crystal	space group	case	theory	remark	result	expt.
antifluorite K2Se	Fm-3m, #225	-	r²SCAN	-	mean atomic volume 37.8 Å^3/atom	volume = 37.69 Å³/atom (diffraction)
BeIBr	Cmmm, #65	-	rev-vdW-DF2	-	mean atomic volume 31.3 Å^3/atom	-
HfZr2	P6/mmm, #191	-	PBEsol	-	mean atomic volume 21.8 Å^3/atom	-
SiP3	Im-3m	-	PBEsol	-	mean atomic volume 14.6 Å^3/atom	-
Ca2Ti3O8	Cmm2	-	r²SCAN	-	net magnetic moment μ 0.00 μB/atom	-
Cs2KAlP2	Ibam, #72	-	r2SCAN+rVV10	-	mean atomic volume 31.4 Å^3/atom	-
K2Na(IO3)3	P3c1, #158	-	r²SCAN	without LO-TO splitting	highest Γ-point phonon frequency 795 cm⁻¹	-
BiScMoO6	Pca21, #29	-	r²SCAN	-	crystallographic density D_x 6.48 g/cc; E_hull (compound itself excluded from the hull) 30 meV per atom; atomisation energy per atom 5.62 eV/atom	-
GaSi2N2	P-3m1, #164	wavelength: 633, thickness: 10	PBEsol, for the best-conducting or the mean polarisation	-	lowest plasmon resonance energy (max-conductivity or avg. polarization) 4.52 eV	-
CsBrClF	P4mm	-	r2SCAN+rVV10	-	net magnetic moment μ 0.00 μB/atom	-
Cs2Se2O5	C2/c, #15	-	r²SCAN	-	crystallographic density D_x 4.02 g/cc; E_hull (compound itself excluded from the hull) 12 meV per atom; atomisation energy per atom 3.65 eV/atom	-
Hg2Sb3Cl	C2/c	-	r2SCAN+rVV10	-	mean atomic volume 30.6 Å^3/atom	-
YCo2BeSi	P4/mmm, #123	-	r²SCAN	-	heat of formation -0.43 eV/atom	-
Hg3(SeO4)(TeO3)2	P21, #4	-	r²SCAN	-	electronic dielectric constant 4.64	-
Ca2Pd2Al	Immm, #71	-	r²SCAN	-	phonon-limited resistivity at 300 K along the most conductive direction (r2SCAN) 6.49 μΩ-cm; resistivity ratio of the least conductive to the most conductive direction at the r2SCAN level 5.99; phonon-limited resistivity at 77 K from the Ziman formula (r2SCAN) 2.16 μΩ-cm; r2SCAN phonon-limited TCR at 300 K 0.36 % per K; Drude momentum relaxation time at T = 300 K calculated with r²SCAN 18.9 fs; Drude plasma frequency calculated with r2SCAN 4.46 eV	-
CdZnGe2O6	R3, #146	-	r²SCAN	-	calculated minimum direct energy gap 2.83 eV	-
SnNbS2	P63/mmc, #194	-	optB86b-vdW	-	mean atomic volume 20.9 Å^3/atom	volume = 20.78 Å³/atom (diffraction)
RbTaO2(OH)2	P31m, #157	-	r²SCAN	-	crystallographic density D_x 5.65 g/cc; atomisation energy per atom 5.26 eV/atom	-
Ra2BaI3F3	Pmmn, #59	-	r²SCAN	-	electronic dielectric constant 3.42; frequency of the lowest-lying optical mode 34 cm⁻¹; highest vibrational frequency 289 cm⁻¹	-
Sr2YPaO6	Fm-3m	-	r²SCAN	-	heat of formation -3.49 eV/atom	-
NbO2(ClO2)	Cc, #9	-	r2SCAN, of the electrons alone, at long wavelengths	-	optical anisotropy Δn 0.561; refractive index 2.025	-
KMo3S6	P-62m	-	r2SCAN+rVV10	the magnetic order is undecided	net magnetic moment μ 0.00 μB/atom	-
Rb2AgAsCl6	Fm-3m, #225	-	HSE06	-	mean atomic volume 28.1 Å^3/atom	-
KCaIBr2	Cmcm, #63	-	r2SCAN+rVV10, averaged at 300 K	-	average hole effective mass 1.23 m₀	-